Simulation summary

TiSSe (P-6m2) | PBE+D3(BJ) (remark: doubtful) | density of states within about 0.2 eV of the Fermi energy: 0.357 states/eV per atom
BiSb3Se2Te4 (Imm2), at 1.5 GPa | DFT-LDA | density of states within about 0.2 eV of the Fermi energy: 0.589 states/eV per atom
Ag2PdSn (Pm), -1% biaxial strain in the (100) plane | DFT (PBE) | density of states within about 0.2 eV of the Fermi energy: 0.363 states/eV per atom | total energy per atom referenced to zero strain: 1.385 meV per atom | average in-plane stress (tensile positive): -1.143 GPa
Ga2S2Se (P-3m1) | DFT (PBE) | density of states within about 0.2 eV of the Fermi energy: 0.455 states/eV per atom
Cd2AsI (P3m1), on the lattice of Hg2AsI | DFT-LDA | density of states within about 0.2 eV of the Fermi energy: 0.192 states/eV per atom | mean Fermi speed: 5.059 10⁵ m/s
VWC2 (Pmm2), -4.5% biaxial strain in the (001) plane | DFT (PBEsol) | density of states within about 0.2 eV of the Fermi energy: 0.607 states/eV per atom | mean Fermi speed: 3.421 10⁵ m/s | total energy per atom referenced to zero strain: 101.5 meV per atom | average in-plane stress (tensile positive): -40.48 GPa
CaCuAlSb2 (P3m1), +0.75% biaxial strain in the (0001) plane | vdW-DF-C09 | density of states within about 0.2 eV of the Fermi energy: 0.077 states/eV per atom | total energy per atom referenced to zero strain: 1.038 meV per atom | average in-plane stress (tensile positive): 0.866 GPa
SrAl2PbO6 (P4/mmm) | DFT (PBEsol) | density of states within about 0.2 eV of the Fermi energy: 0.585 states/eV per atom
Fe4Co3Pd (Cmmm) | DFT (PBEsol) | density of states within about 0.2 eV of the Fermi energy: 1.021 states/eV per atom | spin polarisation in the vicinity of the Fermi level: -71.07 % | maximum local spin moment: 2.829 μ_B
Li2MgGa (P63/mmc) | DFT (PBEsol) | density of states within about 0.2 eV of the Fermi energy: 0.450 states/eV per atom | arithmetic mean of the Voigt and Reuss shear moduli: 12.53 GPa | E_Hill: 33.17 GPa | elastic tensor component C11: 70.31 GPa | elastic tensor component C12: 36.90 GPa | elastic tensor component C13: 4.11 GPa
MgAgZn2 (Fm-3m), at 12 GPa | DFT-LDA | density of states within about 0.2 eV of the Fermi energy: 0.205 states/eV per atom | mean Fermi speed: 13.03 10⁵ m/s
Hf2W2C3 (R-3m), +1.5% uniaxial strain along [0001] | PBE+rVV10L | density of states within about 0.2 eV of the Fermi energy: 0.489 states/eV per atom
Fe2P (Fm-3m), on the lattice of Ir2P | DFT (PBE) | density of states within about 0.2 eV of the Fermi energy: 1.634 states/eV per atom | mean Fermi speed: 2.058 10⁵ m/s | spin polarisation in the vicinity of the Fermi level: -66.02 % | maximum local spin moment: 1.450 μ_B [experiment: unstrained Fe2P (P-62m): ordered moment 0.92 μB (single crystal, for Fe, 77 K, polarized neutron diffraction at liquid-nitrogen temperature)]
ordered TaAs0.5P0.5 (Imm2), +2.25% uniaxial strain along [100], other dimensions held | DFT (PBEsol) (remark: doubtful) | density of states within about 0.2 eV of the Fermi energy: 0.146 states/eV per atom
BaCuSnO4 (I4mm) | PBE+D3(BJ) (remark: doubtful) | density of states within about 0.2 eV of the Fermi energy: 0.143 states/eV per atom
Cu2C (Pnnm) | PBEsol+D3(BJ) | density of states within about 0.2 eV of the Fermi energy: 0.476 states/eV per atom
Mn3Sn (P63/mmc), -0.5% biaxial strain in the (0001) plane | DFT (PBEsol) (remark: doubtful) | density of states within about 0.2 eV of the Fermi energy: 0.954 states/eV per atom | spin polarisation in the vicinity of the Fermi level: 19.87 %
MnFePt2Ni4 (C2/m), +2.25% uniaxial strain along [001] | RPBE | density of states within about 0.2 eV of the Fermi energy: 0.717 states/eV per atom | spin polarisation in the vicinity of the Fermi level: -44.41 % | maximum local spin moment: 3.493 μ_B
Ge3Sn2C3 (P3m1), at 4 GPa | rev-vdW-DF2 | density of states within about 0.2 eV of the Fermi energy: 0.308 states/eV per atom
In2TiMoO6 (P4/mmm) | DFT (PBEsol) (remark: doubtful) | density of states within about 0.2 eV of the Fermi energy: 0.461 states/eV per atom
WC-type NbN (P-6m2), +1.2% biaxial strain in the (10-10) plane | DFT-LDA | density of states within about 0.2 eV of the Fermi energy: 0.110 states/eV per atom
ScFe5 (P6/mmm), at 2 GPa | DFT (PBE) | density of states within about 0.2 eV of the Fermi energy: 0.902 states/eV per atom | spin polarisation in the vicinity of the Fermi level: 12.26 % | maximum local spin moment: 1.972 μ_B
CrBi2S2Te2, sheet, +4.5% biaxial strain in its plane | DFT (PBEsol) | density of states within about 0.2 eV of the Fermi energy: 0.535 states/eV per atom | spin polarisation in the vicinity of the Fermi level: 98.71 % | maximum local spin moment: 3.381 μ_B
CoNi2Si6 (P-3m1), -3% biaxial strain in the (0001) plane | DFT (PBE) | density of states within about 0.2 eV of the Fermi energy: 0.167 states/eV per atom | total energy per atom referenced to zero strain: 25.87 meV per atom | average in-plane stress (tensile positive): -11.65 GPa
FeB-type TiSi (Pnma) | DFT (PBE) | density of states within about 0.2 eV of the Fermi energy: 0.866 states/eV per atom
VPbPCl, freestanding sheet, on the lattice of TaPbPCl | DFT (PBE) (remark: doubtful) | density of states within about 0.2 eV of the Fermi energy: 0.402 states/eV per atom
ordered TaSi0.5Ge0.5 (Pmmm) | TPSS | density of states within about 0.2 eV of the Fermi energy: 0.424 states/eV per atom | mean Fermi speed: 7.617 10⁵ m/s
CdGePCl (P3m1) | DFT-LDA | density of states within about 0.2 eV of the Fermi energy: 0.249 states/eV per atom
germanium selenide (P63/mmc) | SCAN | density of states within about 0.2 eV of the Fermi energy: 0.126 states/eV per atom
Ti2MnFe (P4/mmm), +0.75% biaxial strain in the (001) plane | DFT (PBE) | density of states within about 0.2 eV of the Fermi energy: 0.623 states/eV per atom | mean Fermi speed: 3.914 10⁵ m/s | spin polarisation in the vicinity of the Fermi level: -47.09 % | maximum local spin moment: 0.763 μ_B | total energy per atom referenced to zero strain: 1.756 meV per atom | average in-plane stress (tensile positive): 2.843 GPa
ordered W0.75Mo0.25C (Imm2), +1.5% uniaxial strain along [100], other dimensions held | DFT (PBEsol) | density of states within about 0.2 eV of the Fermi energy: 0.168 states/eV per atom | total energy per atom referenced to zero strain: 4.393 meV per atom | uniaxial stress σ (positive in tension): 10.21 GPa
YTaB4 (Pmmm) | DFT (PBE) | density of states within about 0.2 eV of the Fermi energy: 0.118 states/eV per atom